First-principles data

AM05 run on InGa2SbAs2 [P3m1, No. 156], (11-20) facet, 4.3 Å thick layer finished: CBM depth below vacuum = 3.55 eV
optB88-vdW run on 2H graphite (C), atomically thin sheet, 2L finished: WF = 4.50 eV; vs experimental value: C (graphene, P63/mmc): work function 4.6 eV (monolayer)
BLYP run on FeCoPtNi [Pmmm, No. 47] finished: mean density of states in a window of roughly ±0.4 eV centred on E_F = 0.816 states/eV per atom, spin polarization around the Fermi energy = -38.71 %, largest local magnetic moment (spin contribution) = 2.813 Bohr magnetons
PBE run on ordered Mg0.5Zn0.5O [R-3m, No. 166], (11-20) facet, 9.0 Å thick layer (remark: doubtful: it includes the strain energy of another functional's geometry) finished: surface energy per unit area = 1.66 J/m^2
PBE+D3(BJ) run on Li3Pb [Fm-3m, No. 225], neutral Li-site vacancy (VLi) (next to 4 Li and 4 Pb), 32 atoms per supercell finished: mean density of states in a window of roughly ±0.4 eV centred on E_F = 0.336 states/eV per atom
MEAM (force field) run on D024 TiNi3, (0001) facet, 14.4 Å thick layer finished: surface energy per unit area = 2.10 J/m^2
PBEsol run on tetragonal LaC2 [I4/mmm, No. 139], (001) facet, 13.1 Å thick layer finished: mean density of states in a window of roughly ±0.2 eV centred on E_F = 0.330 states/eV per atom
r²SCAN+rVV10 run on BiSbTe3 [P21/m, No. 11] finished: computed direct gap E_g,dir = 0.258 eV
HSE06 run on wurtzite CdSe [P63mc, No. 186], (11-20) facet, 8.6 Å thick layer finished: VBM depth below vacuum = 6.41 eV; vs experimental value: CdSe (wurtzite, P63mc): ionisation energy 6.62 eV (photothreshold)
r2SCAN run on ordered Sc0.875Al0.125N [C2/m, No. 12], neutral N-site vacancy (VN) (site 3 of 4), 32-atom supercell, referenced to the pure elements (remark: doubtful: it includes the strain energy of another functional's geometry) finished: defect formation enthalpy ΔH_f = 4.10 eV
PBE+D3 run on orthorhombic MgGeN2 [Pna21, No. 33] finished: computed direct gap E_g,dir = 2.804 eV; vs experimental value: MgGeN2 (Pna21): band gap 4.28 eV (film, optical transmittance)
PBE+D3(BJ) run on HfNbSe4 [P2/m, No. 10], atomically thin sheet, 2L finished: WF = 5.00 eV
PBE+D3(BJ) run on VSnSe4 [C2/m, No. 12], atomically thin sheet, 2L finished: mean density of states in a window of roughly ±0.2 eV centred on E_F = 0.482 states/eV per atom, spin polarization around the Fermi energy = 53.63 %, largest local magnetic moment (spin contribution) = 0.978 Bohr magnetons
PBEsol run on MgCu2ZrC2 [P4/mmm, No. 123], neutral C-site vacancy (VC), 24-atom supercell, referenced to the pure elements (remark: doubtful: it includes the strain energy of another functional's geometry) finished: defect formation enthalpy ΔH_f = -0.18 eV
PBE+D4 run on TeSe [P4/mmm, No. 123], (001) facet, 9.4 Å thick layer finished: computed band gap = 0.00 eV; vs experimental value: bulk Se0.5Te0.5 (alloy, P3121): optical gap 0.75 eV (approximate, nominal composition, optical absorption)
PBE run on NiSi, (001) film, about 11 Å thick, with Pd for the outermost Ni finished: average distance from each atom to its closest neighbor = 2.362 Å, thickness between the outermost atoms = 10.11 Å, substituent–host nearest-neighbor distance in the film = 2.358 Å